## huanzalaite (magnesium wolframate), (100) biaxial strain, ε = -0.8%
GGA-PBEsol results
conduction-band effective mass: 2.22 m_e

## ordered Ga<sub>0.5</sub>Al<sub>0.5</sub>N (P3m1)
GGA-PBEsol results
ΔH<sub>f</sub>: -1.07 eV per atom

## BaSrTi2O6 (Fm-3m)
optB86b-vdW+U results
computed direct gap E<sub>g</sub>,dir: 2.362 eV
experimental value: BaSrTi2O6 (alloy, Pm-3m): smallest direct gap 3.96 eV (film, optical transmittance)

## Co-Pd compound Co<sub>5</sub>Pd<sub>3</sub> (P-6m2)
GGA-PBE results
mean atomic volume: 12.7 A^3/atom

## metallic silver (R-3m), -3% uniaxial strain parallel to [1-100]
EAM (force field) results
mean atomic volume: 17.0 A^3/atom
experimental value: unstrained Ag (Fm-3m): volume 17.06 Å³/atom (diffraction)

## ordered In<sub>0.5</sub>Ga<sub>0.5</sub>As (P3m1)
r²SCAN results
mean atomic volume: 25.6 A^3/atom

## Al2PSb (P-4m2)
PET-MAD-S 1.6 (machine-learned potential) results
remark: without LO-TO splitting
top zone-centre optical mode: 379 cm^-1

## PbZn2N2 (P2/m)
PET-OMat-S (machine-learned potential) results
mean atomic volume: 15.5 A^3/atom